rhombohedral In$_{4}$GaBi$_{5}$ intermetallic in R3m, no. 160, (0001)-plane biaxial strain: +2.25%
functional: GGA-PBE
theoretical band gap: 0.0 eV

Be2Zn3S3Se2 in R3m
functional: WC
theoretical band gap: 2.2 eV

orthorhombic magnesium zinc oxide Mg$_{3}$ZnO$_{4}$ in Imm2, no. 44, +1% strain applied along the [100] axis
functional: HSE06@PBE
theoretical band gap: 4.1 eV

WC-type molybdenum monocarbide, uniaxial [0001] strain of +1%, laterally clamped
functional: GGA-PBE
theoretical band gap: 0.0 eV
expt.: unstrained MoC (phase not stated): band gap 0 eV (a metal, no gap)

tetragonal BST50 in P4/mmm, no. 123
functional: HSE06
theoretical band gap: 3.1 eV
expt.: Ba0.5Sr0.5TiO3 (alloy, Pm-3m): optical gap 3.96 eV (film)

monoclinic Sc$_{2}$SbFeO$_{6}$ in Cm, no. 8
functional: B3LYP
theoretical band gap: 2.5 eV

orthorhombic barium titanium tin oxide Ba$_{3}$Ti$_{2}$SnO$_{9}$ in Cmm2, no. 35, uniaxial [010] strain of +2.4%, laterally clamped
functional: GGA-PBE
theoretical band gap: 2.4 eV

2H-tungsten diselenide, under 1.5 GPa
functional: PW91
theoretical band gap: 0.8 eV
expt.: WSe2 (P63/mmc) at ambient pressure: band gap 1.22 eV (indirect)

hexagonal TaWSe$_{2}$Te$_{2}$ in P$\bar{6}$m2, no. 187, under 6 GPa
functional: LDA
theoretical band gap: 0.0 eV

monoclinic ordered Sn0.5Ge0.5Se0.25S0.25Te0.5 in Pm, (001) in-plane biaxial strain of +3%
functional: GW (G0W0@PBEsol)
remark: doubtful: the step to a band edge, which was taken from another method's bands, may not hold here
theoretical band gap: 0.5 eV

rhombohedral hafnium tin oxide HfSnO$_{4}$ in R$\bar{3}$m, no. 166
functional: HSE06@PBE
theoretical band gap: 3.8 eV

2H-copper aluminum oxide, (0001)-plane biaxial strain: +1%
functional: SCAN
theoretical band gap: 2.3 eV

trigonal zirconium tantalum carbide ZrTa$_{2}$C$_{3}$ in P$\bar{3}$m1, no. 164, +0.8% strain applied along the [0001] axis
functional: GGA-PBEsol
theoretical band gap: 0.0 eV

GeZnSSe in Amm2
functional: GGA-PBE
theoretical band gap: 0.0 eV

TiIrNi2Si8 in Cmmm
functional: GGA-PBE
theoretical band gap: 0.0 eV

CdCl2-type nickel chloride, under 1.5 GPa
functional: PBE+D3(BJ)
theoretical band gap: 0.9 eV
expt.: NiCl2 (R-3m) at ambient pressure: band gap 4.7 eV

monoclinic indium aluminum nitride In$_{3}$AlN$_{4}$ in Pm, no. 6, uniaxial [100] strain of +2%, laterally clamped
functional: PBE0@PBE
theoretical band gap: 1.8 eV

epsilon-iron monosilicide in P2$_{1}$3, no. 198, under biaxial strain of +2% in the (111) plane, other dimensions fixed
functional: TPSS
theoretical band gap: 0.2 eV
expt.: unstrained FeSi (P213): band gap 0.06 eV (electrical transport)

trigonal indium yttrium aluminum nitride InY$_{4}$AlN$_{6}$ in P3m1, no. 156
functional: HSE06@PBE
theoretical band gap: 2.0 eV

cubic SnSi$_{3}$C$_{4}$ in P$\bar{4}$3m, no. 215, (111)-plane biaxial strain: +1%
functional: PBE0@PBE
theoretical band gap: 3.1 eV

niobium iron antimonide half-Heusler
functional: r²SCAN
theoretical band gap: 0.8 eV
expt.: band gap 0.51 eV (at an unstated temperature, from high-temperature transport measurements)

monoclinic indium yttrium aluminum nitride InYAlN$_{3}$ in P2$_{1}$, no. 4
functional: HSE06
theoretical band gap: 3.2 eV

rhombohedral K$_{2}$CdSe$_{2}$O$_{6}$ in R$\bar{3}$m, no. 166, (0001)-plane biaxial strain: -0.5%
functional: mBJ
theoretical band gap: 5.3 eV
expt.: unstrained K2CdSe2O6 (R-3m): band gap 4.77 eV (powder, UV-vis diffuse reflectance)

CdZnO2 in Pmmm
functional: LDA
theoretical band gap: 0.0 eV